1. WZrS4, nanosheet, -1% in-plane uniaxial strain perpendicular to the shortest lattice vector: GFN1-xTB (tight binding) total energy per atom referenced to zero strain 0.840 meV per atom, uniaxial stress (tension positive) -0.591 N/m
2. SrAl2TiO6 (R32), at 5 GPa: HSE06 calculated direct gap Eg,dir 3.176 eV
3. B5N3As2 (Imm2, orthorhombic): r2SCAN V/N 8.7 Å³/atom
4. CTi2O6 (C2, monoclinic): LDA (remark: doubtful: it includes the strain energy of another functional's geometry) formation energy -2.62 eV/atom
5. cubic perovskite CsPbF3, (001) biaxial strain, ε∥ = +2%, ε⊥ = 0: PBE calculated band gap 2.98 eV
6. GeSi3O8 (Cmmm, orthorhombic), +1% biaxial strain parallel to (001): GW (G0W0@PBE) calculated direct gap Eg,dir 6.477 eV
7. YbSnWO6 (P4mm, tetragonal): PBEsol V/N 13.3 Å³/atom
8. BaSrHfNbO6 (F-43m, cubic): PBEsol (remark: doubtful: it includes the strain energy of another functional's geometry) formation energy -3.13 eV/atom
9. WMoIrAg (Pmm2, orthorhombic): LDA formation energy 0.14 eV/atom
10. α-LiAlO2 (R-3m), -1.5% uniaxial strain along [0001]: rigid-ion Morse (force field) V/N 7.9 Å³/atom [measured: unstrained LiAlO2 (P41212): volume = 10.43 Å³/atom (345 K, diffraction)]
11. Ta2WS6 (Cm, monoclinic), (001) biaxial strain, ε∥ = +2%, ε⊥ = 0: LDA average DOS within approximately ±0.2 eV of the Fermi level 0.552 states/eV per atom
12. RuPt4 (I4/mmm), +0.75% biaxial strain in the (001) plane: SevenNet-0 (machine-learned potential) V/N 15.5 Å³/atom
13. KNaTa2O6 (P4/mmm, tetragonal): SevenNet-l3i5 (machine-learned potential) V/N 12.9 Å³/atom
14. S (C2/m, monoclinic): PBE (remark: doubtful) average DOS within approximately ±0.2 eV of the Fermi level 0.393 states/eV per atom, ⟨vF⟩ 4.605 10⁵ m/s
15. PbSn3O4 (Cm, monoclinic), at p = 0.5 GPa: PBE calculated direct gap Eg,dir 1.455 eV
16. BSbO4 (I41/amd): SevenNet-0 (machine-learned potential) V/N 9.4 Å³/atom
17. Sn2GeSi5 (Cm, monoclinic), [100] axis strained uniaxially by -1%: GFN1-xTB (tight binding) total energy per atom referenced to zero strain 0.619 meV per atom, longitudinal stress in uniaxial tension (+) or compression (−) -0.797 GPa
18. Na3K2F5 (R-3m, rhombohedral): revPBE+D3(BJ) V/N 15.3 Å³/atom
19. rhombohedral BaTiO3, +0.8% biaxial strain parallel to (10-10): rigid-ion Morse (force field) (remark: without LO-TO splitting) highest optical phonon frequency at Γ 643 cm^-1 [measured: unstrained BaTiO3 (R3m): highest zone-centre phonon = 522 cm⁻¹ (single crystal, Raman scattering)]
20. Mn2PtNi9 (P4/mmm, tetragonal): PET-OMat-S (machine-learned potential) (remark: without LO-TO splitting) highest optical phonon frequency at Γ 280 cm^-1
21. Ti7NbC4 (R3m, rhombohedral), -1.2% biaxial strain parallel to (10-10): GFN1-xTB (tight binding) total energy per atom referenced to zero strain 3.207 meV per atom, average in-plane stress (tensile positive) -4.219 GPa
22. AgAuCd2As2 (R3m, rhombohedral): PBE ρ 8.415 g/cc, mean nearest-neighbour (NN) spacing 2.787 Å, unit-cell parameter a 4.561 Å, cell length c 22.32 Å, average of the 4 shortest interatomic distances from the As site 2.792 Å
23. NbW3S8, nanosheet, uniaxial strain of +2.4% parallel to the shortest primitive vector, no Poisson relaxation: PET-MAD-S 1.6 (machine-learned potential) total energy per atom referenced to zero strain 7.389 meV per atom, uniaxial stress (tension positive) 3.060 N/m
24. Sr2NbSnO6 (P4/mmm, tetragonal): r2SCAN V/N 13.4 Å³/atom